LuAcO$_3$ [Imma] by LDA -> volume per atom 15 Å3/atom
K$_2$CdAu$_2$(CN)$_6$ [C2/m] by r²SCAN -> volume per atom 20 Å3/atom
Zr$_2$BiSb$_3$ [P2$_1$/m] by r²SCAN -> volume per atom 25 Å3/atom
Hg$_3$MoO$_6$ [P$\bar{1}$] by r2SCAN+rVV10 -> volume per atom 15 Å3/atom
ScMgNi$_2$H$_6$ [Amm2] by r²SCAN -> volume per atom 8 Å3/atom
Ca$_3$InN$_3$ [P6$_3$/m] by r²SCAN -> volume per atom 17 Å3/atom
Sr$_2$Mn$_2$O$_5$ [Ama2] by r2SCAN+U -> volume per atom 13 Å3/atom; vs experiment: Sr2Mn2O5 (Pbam): volume 12.58 Å³/atom (diffraction)
Co2ZnGe [Fm-3m] by r²SCAN -> volume per atom 12 Å3/atom
V$_{11}$Ga$_2$Al$_3$ [Cmm2] by PBE -> volume per atom 14 Å3/atom
Au$_2$ReCl$_6$ [C2/m] by r2SCAN+rVV10 -> volume per atom 24 Å3/atom
Na2Ca3Cl8 [Pmmm] by r2SCAN+rVV10 -> volume per atom 27 Å3/atom
Cs$_2$Cu$_2$TiTe$_4$ [P4$_2$/mcm] by PBE -> volume per atom 34 Å3/atom
YbOsPtB2 [C2/c] by r²SCAN -> volume per atom 15 Å3/atom